As measured, KCoF3 (Pm-3m) has a volume of 13.49 Å³/atom (diffraction).
Task: estimate the revPBE+D3 result for perovskite KCoF3 in Pm-3m.
Answer: atomic volume 14.0 Å³/atom

Experiment gives YRh2 (Fd-3m) a volume of 17.29 Å³/atom (diffraction).
Task: estimate the HSE06 result for C15 YRh2.
Answer: atomic volume 17.4 Å³/atom

Task: estimate the BLYP result for scheelite-type barium tungstate.
Answer: atomic volume 18.1 Å³/atom

When GaP (F-43m) is measured, the volume is 20.24 Å³/atom (diffraction).
Q: What does r2SCAN+D3 give for zinc-blende GaP in F-43m?
A: The atomic volume is 20.0 Å³/atom.

As measured, NaBrO3 (P213) has a volume of 15.09 Å³/atom (diffraction).
Q: What does revPBE give for cubic sodium bromate in P2_13, cubic?
A: The atomic volume is 17.4 Å³/atom.

When SrMgSnSe4 (Fdd2) is measured, the volume is 28.47 Å³/atom (293 K, diffraction).
Q: What does MS2 give for orthorhombic SrMgSnSe4 in Fdd2, orthorhombic?
A: The atomic volume is 29.0 Å³/atom.

Experimentally, NaAsS2 (P21/c) has a volume of 23.00 Å³/atom (diffraction).
Task: estimate the B3LYP result for NaAsS2 in P21/c (remark: it relaxed far from the starting structure).
Answer: atomic volume 25.9 Å³/atom

In experiments on LiV3O8 (P21/m), the volume is 11.48 Å³/atom (diffraction).
Q: What does PBEsol give for monoclinic lithium trivanadate in P2_1/m, monoclinic?
A: The atomic volume is 11.2 Å³/atom.

Q: What does r2SCAN-L give for B6P in R-3m?
A: The atomic volume is 8.7 Å³/atom.

Experiment gives FeSiO3 (Pbca) a volume of 10.94 Å³/atom (297 K, diffraction).
Q: What does r2SCAN+U give for FeSiO3 in Pbca?
A: The atomic volume is 11.0 Å³/atom.

Experiment gives YbFe2O4 (R-3m) a volume of 12.33 Å³/atom (diffraction).
Q: What does revPBE give for rhombohedral YbFe2O4 in R-3m, rhombohedral?
A: The atomic volume is 12.8 Å³/atom.

Q: What does vdW-DF-cx give for cesium silver bismuth bromide double perovskite?
A: The atomic volume is 35.4 Å³/atom.

In the lab, Ag6Mo10O33 (P-1) shows a volume of 13.71 Å³/atom (diffraction).
Task: estimate the PBE+U result for triclinic Ag6Mo10O33 in P-1, triclinic (remark: it relaxed far from the starting structure).
Answer: atomic volume 14.8 Å³/atom

In the lab, KHF2 (I4/mcm) shows a volume of 13.68 Å³/atom (diffraction).
Q: What does r2SCAN give for alpha-potassium bifluoride in I4/mcm, tetragonal?
A: The atomic volume is 13.3 Å³/atom.

Experiment gives CuTe (Pmmn) a volume of 21.37 Å³/atom (diffraction).
Task: estimate the r2SCAN+D3 result for vulcanite copper monotelluride.
Answer: atomic volume 22.4 Å³/atom

Measurements on CsCdInTe3 (C2/c) find a volume of 39.58 Å³/atom (293 K, diffraction).
Q: What does PBE give for monoclinic CsCdInTe3 in C2/c, monoclinic?
A: The atomic volume is 42.6 Å³/atom.

When Cd3As2 (I41/acd) is measured, the volume is 25.36 Å³/atom (100 K, diffraction).
Task: estimate the B3LYP result for α-cadmium arsenide in I4_1/acd, tetragonal.
Answer: atomic volume 28.0 Å³/atom

When Cs2In2(Te4O10)(TeO3)2 (P-1) is measured, the volume is 17.95 Å³/atom (298 K, diffraction).
Q: What does r2SCAN+D4 give for triclinic Cs2In2(Te4O10)(TeO3)2 in P-1, triclinic?
A: The atomic volume is 18.0 Å³/atom.

Q: What does PBEsol give for pyrochlore La2Hf2O7 in Fd-3m?
A: The atomic volume is 14.0 Å³/atom.

Experiment gives Y2O3 (Ia-3) a volume of 14.81 Å³/atom (diffraction).
Q: What does HSE06 give for cubic yttrium oxide?
A: The atomic volume is 14.8 Å³/atom.

In the lab, Mg2Si (Fm-3m) shows a volume of 21.22 Å³/atom (diffraction).
Q: What does r2SCAN give for β-magnesium silicide?
A: The atomic volume is 21.2 Å³/atom.

Experiment gives Mg3(BO3)2 (Pnnm) a volume of 9.29 Å³/atom (diffraction).
Q: What does BLYP give for orthorhombic magnesium orthoborate in Pnnm, orthorhombic?
A: The atomic volume is 9.8 Å³/atom.

In the lab, Ba5Nb4O15 (P-3m1) shows a volume of 14.28 Å³/atom (298 K, diffraction).
Q: What does r2SCAN+D3 give for hexagonal perovskite Ba5Nb4O15?
A: The atomic volume is 14.2 Å³/atom.

Experimentally, RuO2 (P42/mnm) has a volume of 10.46 Å³/atom (diffraction).
Q: What does rVV10 give for RuO2 in Pa-3?
A: The atomic volume is 9.9 Å³/atom.

Q: What does MS2 give for tetragonal BaCuTeF in P4/nmm, tetragonal?
A: The atomic volume is 22.5 Å³/atom.

In the lab, BaI2 (Pnma) shows a volume of 42.18 Å³/atom (diffraction).
Task: estimate the AM05 result for orthorhombic barium iodide.
Answer: atomic volume 42.1 Å³/atom

In the lab, Cd12Ge17B8O58 (P-4) shows a volume of 11.02 Å³/atom (293 K, diffraction).
Task: estimate the BEEF-vdW result for tetragonal Cd12Ge17B8O58 in P-4, tetragonal.
Answer: atomic volume 11.7 Å³/atom

Task: estimate the SCAN result for γ'-MoC in P63/mmc.
Answer: atomic volume 10.4 Å³/atom

As measured, Zr2Ni (I4/mcm) has a volume of 18.47 Å³/atom (diffraction).
Q: What does PBE+D3 give for CuAl2-type Zr2Ni?
A: The atomic volume is 17.7 Å³/atom.

Measurements on Ag8GeS6 (Pna21) find a volume of 19.99 Å³/atom (diffraction).
Task: estimate the r2SCAN-L result for Ag8GeS6 in Pna21.
Answer: atomic volume 20.5 Å³/atom

When Co2Al5 (P63/mmc) is measured, the volume is 13.67 Å³/atom (diffraction).
Task: estimate the r2SCAN result for hexagonal Co2Al5 in P6_3/mmc, hexagonal.
Answer: atomic volume 13.5 Å³/atom

Measurements on YNiSi3 (Amm2) find a volume of 16.59 Å³/atom (diffraction).
Task: estimate the LDA result for YNiSi3 in Cmmm.
Answer: atomic volume 15.6 Å³/atom